compound & space group & case & functional & remark & result & experimental value \\
\hline
IrPdGe$_{2}$ & Pmc2$_{1}$ & - & GGA-PBEsol & - & heat of formation -0.5 eV per atom & - \\
TiSiO4 & P2 & - & GGA-PBEsol & without LO-TO splitting & ω$_{max}$(Γ) 1114 cm-1 & - \\
LuBiTi$_{2}$O$_{6}$ & P4/mmm & at 4 GPa & DFT-LDA & - & volume per atom 11 Å³ per atom & - \\
SnGeS2 & Pmc21 & - & rev-vdW-DF2 & - & bulk modulus B 33 GPa & - \\
Ca4Sc2Mn2O11 & P4/mmm & on the lattice of Ca4Al2Mn2O11 & GGA-PBE & - & mean NN distance 1.993 Å; average distance from the Sc site to its 5 nearest neighbors 1.916 Å & - \\
zinc metastannate & Pca2$_{1}$ & - & MACE-MPA-0 (machine-learned potential) & - & minimum optical phonon frequency ω$_{min}$ at the Γ point (imaginary modes negative) 66.77 cm-1 & - \\
Li$_{4}$VH$_{4}$ & I4/m & - & GGA-PBEsol & not the ground state & N(E) within ~0.2 eV of E$_{F}$ 0.057 states/eV per atom; spin polarisation in the vicinity of the Fermi level -99.37 %; largest on-site spin moment 2.334 μ_B & - \\
BiVC$_{2}$ & P3m1 & - & DFT-LDA & doubtful: it includes the strain energy of another functional's geometry & heat of formation 0.9 eV per atom & - \\
La$_{2}$RuAlO$_{6}$ & P4/mmm & at 12 GPa & DFT-LDA & - & N(E) within ~0.2 eV of E$_{F}$ 0.267 states/eV per atom & - \\
CoNiSi2 & P21 & - & revPBE & - & N(E) within ~0.2 eV of E$_{F}$ 0.405 states/eV per atom & - \\
Ta$_{5}$V$_{2}$C$_{6}$Si & R3m & biaxially strained by +2% in the (0001) plane & GGA-PBEsol & - & N(E) within ~0.4 eV of E$_{F}$ 0.474 states/eV per atom; strain-induced change in total energy 14.16 meV atom⁻¹; average in-plane stress (tensile positive) 9.887 GPa & - \\
SiGe & R3m & - & r²SCAN & - & theoretical min. direct gap 1.111 eV & - \\
Sn4As3 & R-3m & +1.2% uniaxial strain along [1-100] & GGA-PBEsol & - & volume per atom 25 Å³ per atom & unstrained Sn4As3 (R-3m): volume 24.76 Å³/atom (diffraction) \\
NbSeS & - & sheet & GFN1-xTB (tight binding) & - & N(E) within ~0.2 eV of E$_{F}$ 1.536 states/eV per atom; average in-plane Young's modulus of the sheet 38.35 N/m & - \\
Na$_{4}$SSe & P4/mmm & +2% biaxial (001) strain at constant perpendicular cell length & PET-MAD-S 1.6 (machine-learned potential) & - & strain-induced change in total energy 3.766 meV atom⁻¹; average in-plane stress (tensile positive) 1.190 GPa & - \\
InCr$_{3}$O$_{4}$Cl$_{4}$ & - & sheet, both in-plane lattice constants changed by -1.5% & GGA-PBE & doubtful & E$_{vac}$ − E$_{CBM}$ 4.4 eV & - \\
MgBe$_{2}$N$_{2}$ & P-3m1 & - & r2SCAN+D4 & - & static dielectric constant κ 11 & - \\
Sb$_{2}$Sr$_{2}$CaFe$_{2}$O$_{8}$ & I4/mmm & - & HSE & - & largest on-site spin moment 3.493 μ_B & - \\
Co$_{3}$NiSi$_{8}$ & C2/m & ε_[010] = +1%, uniaxial & r²SCAN & - & volume per atom 13 Å³ per atom & - \\
Ga$_{2}$PAs & P3m1 & at 3 GPa & HSE06@PBE & - & theoretical min. direct gap 1.743 eV & GaP0.5As0.5 (alloy, F-43m): smallest direct gap 2.04 eV (polycrystal, 1e+17 carriers per cm³, 300 K, electroreflectance) \\
ScLuAlInO$_{6}$ & R3 & - & GGA-PBE & - & density 5.909 g/cm^3; mean NN distance 2.018 Å; lattice parameter a 5.380 Å; unit-cell parameter c 15.39 Å; average distance from the Lu site to its 6 nearest neighbors 2.206 Å & - \\
NbVMoO$_{8}$ & Cm & - & r²SCAN & - & volume per atom 13 Å³ per atom & - \\
AgCuGa$_{2}$Se$_{4}$ & I-4 & biaxially strained by +1% in the (001) plane & GGA-PBE & - & lattice parameter a 5.900 Å; unit-cell parameter c 11.21 Å; density 5.337 g/cm^3; mean NN distance 2.490 Å; d$_{min}$(Se–first shell) 2.465 Å; maximum first-shell bond length around selenium 2.643 Å & - \\
Mg$_{2}$HfGeO$_{6}$ & R3 & - & SevenNet-0 (machine-learned potential) & - & elastic constant C$_{44}$ 64.33 GPa; Poisson's ratio (Voigt–Reuss–Hill average) 0.287; longitudinal sound speed in the polycrystalline material 6.361 km/s; transverse acoustic velocity v$_{T}$ in polycrystalline form 3.474 km/s; Debye temperature derived from elastic moduli 520.0 K & - \\
anti-CdCl2-type cesium oxide & R-3m & biaxially strained by -2.25% in the (0001) plane & r²SCAN & - & average electron effective mass 0.39 mₑ & - \\
Cd2SnGeO6 & R3 & on the lattice of Zn2SnGeO6 & SevenNet-l3i5+D3(BJ) (machine-learned potential) & - & polycrystalline shear modulus in the Voigt-Reuss-Hill approximation 66.22 GPa; Young's modulus E in the Hill approximation 182.8 GPa; elastic constant C$_{11}$ 402.8 GPa; elastic constant C$_{12}$ 268.6 GPa; elastic constant C$_{13}$ 189.3 GPa; elastic constant C$_{33}$ 278.0 GPa & - \\
Ni$_{3}$In$_{3}$Sn$_{2}$ & Pm & - & GGA-PBEsol & - & heat of formation -0.1 eV per atom & - \\
In$_{2}$SeS & - & sheet, both in-plane lattice constants changed by +1.5% & r²SCAN & - & m$_{h}$* (harmonic average over directions) 3.233 mₑ & - \\
hafnium silicate & P2 & - & HSE06@PBE & - & theoretical band gap E$_{g}$ 6.4 eV & HfSiO4 (amorphous): band gap 6.0 eV \\
barium iron tantalate & P4/mmm & ε_[110] = -4.5%, uniaxial & SCAN & not the ground state & total magnetic moment per atom 0.5 Bohr magnetons per atom & - \\
SnGeO$_{4}$ & P321 & at 0.5 GPa & MACE-MPA-0 (machine-learned potential) & - & volume per atom 21 Å³ per atom & - \\
TiSiC$_{2}$ & P3m1 & - & GGA-PBEsol & - & density 3.573 g/cm^3; mean NN distance 1.931 Å; lattice parameter a 3.191 Å; unit-cell parameter c 15.81 Å; average distance from the Ti site to its 4 nearest neighbors 2.002 Å & - \\